Task: estimate the HSE result for ZrNbO4F [P2221].
Answer: ion-clamped dielectric constant 3.98, real part of the refractive index 2.00, linear birefringence 0.240, reflectivity below the band gap 0.111 and electronic part of the polarisability (α_el) 11.1 Å³ per formula unit

Task: estimate the r²SCAN result for orthorhombic Ca2Ge.
Answer: ion-clamped dielectric constant 12.8, ionic dielectric constant 11.7, real part of the refractive index 3.58, linear birefringence 0.189, reflectivity below the band gap 0.317 and electronic part of the polarisability (α_el) 15.9 Å³ per formula unit

Q: What does r²SCAN give for NdEr3S6 [P21/m]?
A: The ion-clamped dielectric constant is 6.35, the ionic dielectric constant is 9.13, the real part of the refractive index is 2.52, the linear birefringence is 0.041, the reflectivity below the band gap is 0.187 and the electronic part of the polarisability (α_el) is 35.4 Å³ per formula unit.

Task: estimate the HSE result for chalcopyrite MgSnP2.
Answer: ion-clamped dielectric constant 7.81, real part of the refractive index 2.79, linear birefringence 0.092, reflectivity below the band gap 0.224 and electronic part of the polarisability (α_el) 16.6 Å³ per formula unit

Task: estimate the HSE result for MnAl2WO8 [Cmmm].
Answer: ion-clamped dielectric constant 5.05, real part of the refractive index 2.25, linear birefringence 0.463, reflectivity below the band gap 0.147 and electronic part of the polarisability (α_el) 15.8 Å³ per formula unit

Q: What does HSE give for Mg2TeS [R3m]?
A: The ion-clamped dielectric constant is 4.50, the real part of the refractive index is 2.12, the linear birefringence is 0.022, the reflectivity below the band gap is 0.129 and the electronic part of the polarisability (α_el) is 14.2 Å³ per formula unit.

Q: What does HSE give for HfSnS4 [P2/m]?
A: The ion-clamped dielectric constant is 6.89, the real part of the refractive index is 2.62, the linear birefringence is 0.690, the reflectivity below the band gap is 0.201 and the electronic part of the polarisability (α_el) is 21.8 Å³ per formula unit.

Task: estimate the r²SCAN result for Ba2PdH4 [Pnma].
Answer: ion-clamped dielectric constant 6.58, ionic dielectric constant 8.54, real part of the refractive index 2.57, linear birefringence 0.092, reflectivity below the band gap 0.193 and electronic part of the polarisability (α_el) 18.4 Å³ per formula unit

Experiment gives Hg3Te2Cl2 (I213) a refractive index of 2.68 (at 700 nm, measured dispersion).
Q: What does HSE give for Hg3Te2Cl2 [I213]?
A: The ion-clamped dielectric constant is 6.41, the real part of the refractive index is 2.53, the linear birefringence is 0.000, the reflectivity below the band gap is 0.188 and the electronic part of the polarisability (α_el) is 31.0 Å³ per formula unit.

Q: What does r²SCAN and r²SCAN+rVV10 give for Ba2CaAl2P4 [C2/m]?
A: The ion-clamped dielectric constant is 8.12, the ionic dielectric constant is 7.94, the real part of the refractive index is 2.85, the linear birefringence is 0.123, the reflectivity below the band gap is 0.231 and the electronic part of the polarisability (α_el) is 37.5 Å³ per formula unit.

Task: estimate the HSE result for Dy2Se3 [Pnma].
Answer: ion-clamped dielectric constant 8.07, real part of the refractive index 2.84, linear birefringence 0.102, reflectivity below the band gap 0.230 and electronic part of the polarisability (α_el) 20.5 Å³ per formula unit

Q: What does r²SCAN give for InF2 [C2/c]?
A: The ion-clamped dielectric constant is 3.28, the ionic dielectric constant is 11.9, the real part of the refractive index is 1.81, the linear birefringence is 0.073, the reflectivity below the band gap is 0.083 and the electronic part of the polarisability (α_el) is 5.10 Å³ per formula unit.

Q: What does r²SCAN give for marcasite-type RuP2?
A: The ion-clamped dielectric constant is 17.4, the ionic dielectric constant is 11.1, the real part of the refractive index is 4.17, the linear birefringence is 0.479, the reflectivity below the band gap is 0.376 and the electronic part of the polarisability (α_el) is 8.83 Å³ per formula unit.

Q: What does HSE give for O3-NaVS2 [R-3m]?
A: The ion-clamped dielectric constant is 6.47, the real part of the refractive index is 2.54, the linear birefringence is 0.639, the reflectivity below the band gap is 0.190 and the electronic part of the polarisability (α_el) is 11.2 Å³ per formula unit.

Task: estimate the r²SCAN result for GeRuSe [Pmn21].
Answer: ion-clamped dielectric constant 19.3, ionic dielectric constant 11.3, real part of the refractive index 4.40, linear birefringence 0.642, reflectivity below the band gap 0.396 and electronic part of the polarisability (α_el) 10.7 Å³ per formula unit

Task: estimate the HSE result for Sr2LaNbO6 [P21/c].
Answer: ion-clamped dielectric constant 4.05, real part of the refractive index 2.01, linear birefringence 0.019, reflectivity below the band gap 0.113 and electronic part of the polarisability (α_el) 18.1 Å³ per formula unit

Task: estimate the HSE result for rock-salt YN [Fm-3m].
Answer: ion-clamped dielectric constant 7.99, real part of the refractive index 2.83, linear birefringence 0.000, reflectivity below the band gap 0.228 and electronic part of the polarisability (α_el) 4.90 Å³ per formula unit

Task: estimate the r²SCAN+U and HSE06 result for Ba2FeNbO6 [Fm-3m].
Answer: ion-clamped dielectric constant 5.06, ionic dielectric constant 59.4, real part of the refractive index 2.25, linear birefringence 0.000, reflectivity below the band gap 0.148 and electronic part of the polarisability (α_el) 18.4 Å³ per formula unit

Q: What does HSE give for stillwellite-type SrBAsO5?
A: The ion-clamped dielectric constant is 2.83, the real part of the refractive index is 1.68, the linear birefringence is 0.029, the reflectivity below the band gap is 0.065 and the electronic part of the polarisability (α_el) is 9.03 Å³ per formula unit.

Task: estimate the HSE result for LiBaZr2F11 [I4/m].
Answer: ion-clamped dielectric constant 2.42, real part of the refractive index 1.56, linear birefringence 0.016, reflectivity below the band gap 0.047 and electronic part of the polarisability (α_el) 14.4 Å³ per formula unit

Q: What does HSE give for Cs2LiNbS4 [P-1]?
A: The ion-clamped dielectric constant is 3.72, the real part of the refractive index is 1.93, the linear birefringence is 0.044, the reflectivity below the band gap is 0.101 and the electronic part of the polarisability (α_el) is 27.6 Å³ per formula unit.

Q: What does r²SCAN and r²SCAN+rVV10 give for Al2S3 [Cmc21]?
A: The ion-clamped dielectric constant is 5.06, the ionic dielectric constant is 3.90, the real part of the refractive index is 2.25, the linear birefringence is 0.247, the reflectivity below the band gap is 0.148 and the electronic part of the polarisability (α_el) is 13.4 Å³ per formula unit.

Experiment gives MnO2 (phase not stated) a refractive index of 2.25 (at 589 nm).
Task: estimate the r²SCAN+U and HSE06 result for MnO2 [P42/m].
Answer: ion-clamped dielectric constant 5.09, ionic dielectric constant 5.46, real part of the refractive index 2.26, linear birefringence 0.387, reflectivity below the band gap 0.149 and electronic part of the polarisability (α_el) 5.74 Å³ per formula unit

Q: What does r²SCAN and r²SCAN+rVV10 give for HfSnS3 [Pnma]?
A: The ion-clamped dielectric constant is 7.95, the ionic dielectric constant is 12.7, the real part of the refractive index is 2.82, the linear birefringence is 0.240, the reflectivity below the band gap is 0.227 and the electronic part of the polarisability (α_el) is 19.7 Å³ per formula unit.

Task: estimate the HSE result for BiCuS [P1].
Answer: ion-clamped dielectric constant 14.8, real part of the refractive index 3.85, linear birefringence 0.889, reflectivity below the band gap 0.345 and electronic part of the polarisability (α_el) 14.1 Å³ per formula unit

Task: estimate the HSE result for NH4Al(BH4)4 [Fddd].
Answer: ion-clamped dielectric constant 2.39, real part of the refractive index 1.55, linear birefringence 0.067, reflectivity below the band gap 0.046 and electronic part of the polarisability (α_el) 16.4 Å³ per formula unit

Q: What does r²SCAN give for Nd4N2Se3 [C2/c]?
A: The ion-clamped dielectric constant is 7.10, the ionic dielectric constant is 12.1, the real part of the refractive index is 2.67, the linear birefringence is 0.074, the reflectivity below the band gap is 0.206 and the electronic part of the polarisability (α_el) is 34.8 Å³ per formula unit.

Task: estimate the r²SCAN result for Ta9NbO25 [I-4].
Answer: ion-clamped dielectric constant 4.66, ionic dielectric constant 30.3, real part of the refractive index 2.16, linear birefringence 0.067, reflectivity below the band gap 0.135 and electronic part of the polarisability (α_el) 62.9 Å³ per formula unit

Q: What does r²SCAN and HSE06 give for Y3ReO7 [C2221]?
A: The ion-clamped dielectric constant is 4.34, the ionic dielectric constant is 15.4, the real part of the refractive index is 2.08, the linear birefringence is 0.023, the reflectivity below the band gap is 0.123 and the electronic part of the polarisability (α_el) is 18.2 Å³ per formula unit.

Task: estimate the HSE result for BaZr(AsO4)2 [C2/m].
Answer: ion-clamped dielectric constant 2.96, real part of the refractive index 1.72, linear birefringence 0.010, reflectivity below the band gap 0.070 and electronic part of the polarisability (α_el) 18.2 Å³ per formula unit

Task: estimate the HSE result for TiNbSbO6 [P-1].
Answer: ion-clamped dielectric constant 5.38, real part of the refractive index 2.32, linear birefringence 0.127, reflectivity below the band gap 0.158 and electronic part of the polarisability (α_el) 15.7 Å³ per formula unit

Task: estimate the HSE result for Sr2SiSe4 [P21/m].
Answer: ion-clamped dielectric constant 5.06, real part of the refractive index 2.25, linear birefringence 0.027, reflectivity below the band gap 0.148 and electronic part of the polarisability (α_el) 26.4 Å³ per formula unit